First-principles data

* B2 iron monoaluminide, uniaxial [110] strain of +2%: HISS (remark: doubtful: the cells may be in different spin or electronic states, so their differences needn't come from the stated change) density of states within about 0.2 eV of the Fermi level 0.497 states/eV per atom, spin polarisation near the Fermi level -52.47 %, largest spin moment on one atom 2.204 μB; vs experiment: unstrained FeAl (Pm-3m): ordered moment = 0 μB (for Fe)
* RuGe [C2/m], on the lattice of CoGe: PBEsol density of states within about 0.2 eV of the Fermi level 0.720 states/eV per atom
* PbAu [P63/mmc, No. 194]: r2SCAN-L density of states within about 0.2 eV of the Fermi level 0.356 states/eV per atom, mean Fermi velocity 11.29 10⁵ m/s
* SbGa3N2P2 [P3m1, No. 156], in the SbAl3N2P2 lattice: r2SCAN+D4 density of states within about 0.2 eV of the Fermi level 0.180 states/eV per atom
* iridium (Ir), shear strain of +4.5% between the [110] and [001] directions: r²SCAN density of states within about 0.2 eV of the Fermi level 0.908 states/eV per atom, mean Fermi velocity 7.882 10⁵ m/s, energy relative to the unstrained cell 25.09 meV/atom, shear stress 12.54 GPa
* Co3Mn [P-6m2, No. 187]: r2SCAN+SOC density of states within about 0.2 eV of the Fermi level 0.874 states/eV per atom, largest spin moment on one atom 2.884 μB, largest orbital moment on one atom, in size 0.077 μB; vs experiment: Co0.75Mn0.25 (alloy, Fm-3m): ordered moment = 0.6 μB (for Co, average moment)
* Cu4AuU [F-43m, No. 216], uniaxial [001] strain of +2.4%: OFR2 (remark: not the ground state) density of states within about 0.2 eV of the Fermi level 1.214 states/eV per atom, spin polarisation near the Fermi level 54.60 %, largest spin moment on one atom 1.886 μB
* Au3Cu2 [R-3m]: vdW-DF3-opt1 density of states within about 0.2 eV of the Fermi level 0.295 states/eV per atom
* FeNb3Zr [R3m, No. 160]: WC density of states within about 0.2 eV of the Fermi level 0.976 states/eV per atom
* ordered Ba0.5Sr0.5NiZnGe2 [C222, No. 21], 4 GPa: r2SCAN+SOC density of states within about 0.2 eV of the Fermi level 0.458 states/eV per atom
* Zn3Cu2Ni3 [Immm, No. 71], +1.5% (001) biaxial strain: PBEsol density of states within about 0.2 eV of the Fermi level 0.398 states/eV per atom, energy relative to the unstrained cell 5.154 meV/atom, mean in-plane stress, positive in tension 4.711 GPa
* Zr3Se2Te4 [P-3m1, No. 164], -1.5% (0001) biaxial strain: SOGGA density of states within about 0.2 eV of the Fermi level 0.304 states/eV per atom
* NiMn3Hf2 [R-3m, No. 166]: r²SCAN density of states within about 0.2 eV of the Fermi level 0.895 states/eV per atom
* GaPd6W [P4/mmm, No. 123], +1% (100) biaxial strain: PBEsol density of states within about 0.2 eV of the Fermi level 0.693 states/eV per atom, energy relative to the unstrained cell 2.236 meV/atom, mean in-plane stress, positive in tension 2.603 GPa
* SbP5 [Cm, No. 8], under biaxial strain of -4.5% in the (001) plane, other dimensions fixed: HSE06+D3(BJ) density of states within about 0.2 eV of the Fermi level 0.112 states/eV per atom
* Bi2Au2Sn [P3m1]: LDA density of states within about 0.2 eV of the Fermi level 0.561 states/eV per atom
* TiKCs2F6 [Fm-3m, No. 225], under biaxial strain of -2.25% in the (111) plane, other dimensions fixed: MS-PBEl (remark: doubtful: the cells may be in different spin or electronic states, so their differences needn't come from the stated change) density of states within about 0.2 eV of the Fermi level 0.558 states/eV per atom
* Sc5SbBi4 [I4/m, No. 87]: r²SCAN density of states within about 0.2 eV of the Fermi level 0.157 states/eV per atom
* Pd4AuDy [F-43m, No. 216]: PBEsol+U density of states within about 0.2 eV of the Fermi level 1.727 states/eV per atom, spin polarisation near the Fermi level -57.31 %, largest spin moment on one atom 4.597 μB
* CaAg4P2 [Cmmm]: MS2 density of states within about 0.2 eV of the Fermi level 0.252 states/eV per atom
* CuMg4O5 [I4/m, No. 87]: r²SCAN density of states within about 0.2 eV of the Fermi level 0.284 states/eV per atom, spin polarisation near the Fermi level -99.99 %, largest spin moment on one atom 0.633 μB
* beta-MoB [Cmcm]: MVS (remark: doubtful: the k-mesh, or the interpolation on it, may be too coarse) density of states within about 0.2 eV of the Fermi level 0.447 states/eV per atom, mean Fermi velocity 5.822 10⁵ m/s
* NbHfPb2O6 [P4/mmm, No. 123]: MGGAC (remark: doubtful) density of states within about 0.2 eV of the Fermi level 0.404 states/eV per atom
* Pt2RuTiSi5 [P3m1, No. 156]: r2SCAN-L density of states within about 0.2 eV of the Fermi level 0.361 states/eV per atom
* TaCoPtAl [F-43m]: BLYP density of states within about 0.2 eV of the Fermi level 0.854 states/eV per atom, mean Fermi velocity 2.472 10⁵ m/s, spin polarisation near the Fermi level -52.91 %, largest spin moment on one atom 1.151 μB
* Ga2Au2ZrMg2 [R-3m, No. 166]: r²SCAN density of states within about 0.2 eV of the Fermi level 0.386 states/eV per atom
* AgAuEr [I4mm, No. 107]: PBEsol+U density of states within about 0.2 eV of the Fermi level 1.988 states/eV per atom, mean Fermi velocity 1.508 10⁵ m/s, spin polarisation near the Fermi level -79.59 %, largest spin moment on one atom 2.389 μB
* Ru2Ir3Cr [Amm2, No. 38]: PBEsol density of states within about 0.2 eV of the Fermi level 0.754 states/eV per atom
* LiSc4Co2 [R-3m]: PBEsol density of states within about 0.2 eV of the Fermi level 0.911 states/eV per atom, shear modulus (Hill average) 17.97 GPa, Young's modulus (Hill average) 50.27 GPa, elastic constant C11 103.5 GPa, elastic constant C12 61.73 GPa, elastic constant C13 79.33 GPa
* AlZr3S [Cmcm, No. 63]: PBEsol density of states within about 0.2 eV of the Fermi level 0.779 states/eV per atom, shear modulus (Hill average) 52.08 GPa, Young's modulus (Hill average) 137.2 GPa, Poisson's ratio (Hill average) 0.318, longitudinal speed of sound in a polycrystal 5.876 km/s, transverse speed of sound in a polycrystal 3.038 km/s
* AuZnAs [P63mc]: PBEsol density of states within about 0.2 eV of the Fermi level 0.164 states/eV per atom, shear modulus (Hill average) 13.75 GPa, Young's modulus (Hill average) 38.95 GPa, elastic constant C11 143.3 GPa, elastic constant C12 129.2 GPa, elastic constant C13 47.60 GPa
* CoMo5 [Cmmm, No. 65]: r²SCAN density of states within about 0.2 eV of the Fermi level 0.730 states/eV per atom, spin polarisation near the Fermi level 6.70 %, largest spin moment on one atom 1.830 μB